Simulation summary

At the DFT (LDA) level, Sc2ZnSi in P4/mmm (at 4.5 GPa) shows a mean atomic volume of 16 Å3/atom.
At the DFT-PBE level, GaInNAs in #6 shows a mean atomic volume of 20 Å3/atom.
At the DFT (r2SCAN) level, ordered Ta0.5Nb0.5BiO5 in #6 shows a mean atomic volume of 15 Å3/atom.
Experimentally, GaLiO2 (Pna21) has a volume of 10.75 Å³/atom (diffraction). At the DFT (LDA) level, GaLiO2 in #123 shows a mean atomic volume of 8 Å3/atom.
At the RPBE level, In4Pt in #229 shows a mean atomic volume of 27 Å3/atom.
At the PBE+D3(BJ) level, B4N3Sb in #44 shows a mean atomic volume of 13 Å3/atom.
According to DFT-PBEsol, W2Ta in #139 has a mean atomic volume of 16 Å3/atom.
At the MACE-MPA-0 (machine-learned potential) level, ordered AlP0.5As0.5 in #166 ((0001) in-plane biaxial strain of -1%) shows a mean atomic volume of 17 Å3/atom.
At the PET-MAD-S 1.6 (machine-learned potential) level, Ti4Ge3C in #215 shows a mean atomic volume of 21 Å3/atom.
At the DFT-PBEsol level, Cu2Li2NCl in #71 shows a mean atomic volume of 16 Å3/atom.
At the DFT (LDA) level, ordered Sn0.5Si0.5O2 in #14 (ε_[100] = -1%, uniaxial) shows a mean atomic volume of 10 Å3/atom.
Measurements on InAgLi2 (F-43m) find a volume of 17.74 Å³/atom (diffraction). According to vdW-DF-C09, InAgLi2 in #216 has a mean atomic volume of 17 Å3/atom.
At the DFT-PBEsol level, ordered Sn0.125Ge0.875 in #156 shows a mean atomic volume of 24 Å3/atom.
At the PET-OMat-S (machine-learned potential) level, Ru3Ta in #221 (ε_[110] = +0.5%, uniaxial) shows a mean atomic volume of 15 Å3/atom.
According to MACE-MPA-0 (machine-learned potential), InAg in #99 (initial space group Cmm2) (remark: doubtful: it relaxed to a cell whose proportions differ from the given one's by over 8%) has a mean atomic volume of 22 Å3/atom.
According to DFT-PBEsol, Cd4NSbBr2 in #119 has a mean atomic volume of 23 Å3/atom.
According to DFT (LDA), ordered PbS0.6Te0.4 in #139 has a mean atomic volume of 28 Å3/atom.
At the revPBE level, AlBiO3 in #194 shows a mean atomic volume of 14 Å3/atom.
According to DFT-PBEsol, ordered Ta0.5Nb0.5HfGe2 in #47 ((001) in-plane biaxial strain of +1.2%) has a mean atomic volume of 18 Å3/atom.
According to DFT (LDA), ZnCdMgO3 in #8 has a mean atomic volume of 13 Å3/atom.
According to PET-OMat-S (machine-learned potential), InAlAsSb in Pmm2 has a mean atomic volume of 30 Å3/atom.
According to DFT (r2SCAN), NiPdRuSi6 in #44 has a mean atomic volume of 14 Å3/atom.
When unstrained Pt3Ga (P4/mbm) is measured, the volume is 14.76 Å³/atom (diffraction). According to MACE-MPA-0 (machine-learned potential), L12 Pt3Ga in Pm-3m (+1.5% uniaxial strain along [001]) has a mean atomic volume of 15 Å3/atom.
According to PBE+rVV10L, SnSi5 in #156 has a mean atomic volume of 23 Å3/atom.
According to MACE-MPA-0 (machine-learned potential), Sn2W in #180 has a mean atomic volume of 19 Å3/atom.
According to PBE+D4, Li2CsSb in #225 has a mean atomic volume of 28 Å3/atom.
Experiment gives unstrained TiSe2 (P-3m1) a volume of 21.60 Å³/atom (diffraction). According to r2SCAN+D3(BJ), 1T-TiSe2 in #164 ((0001) in-plane biaxial strain of -1%) has a mean atomic volume of 21 Å3/atom.
Experimentally, PtSe2 (P-3m1) has a volume of 20.18 Å³/atom (diffraction). At the DFT (LDA) level, 1T-PtSe2 shows a mean atomic volume of 20 Å3/atom.
According to DFT-PBEsol, Ga2InP2Sb in #119 has a mean atomic volume of 25 Å3/atom.
According to r2SCAN+D3(BJ), ordered WSe0.25Te1.75 in #6 ((001) in-plane biaxial strain of +4.5%) has a mean atomic volume of 26 Å3/atom.
According to DFT (r2SCAN), ZrAl2SrO6 in #123 (at p = 6 GPa) has a mean atomic volume of 10 Å3/atom.
At the RPBE level, CoCu in P-6m2 (-1% uniaxial strain along [11-20]) shows a mean atomic volume of 12 Å3/atom.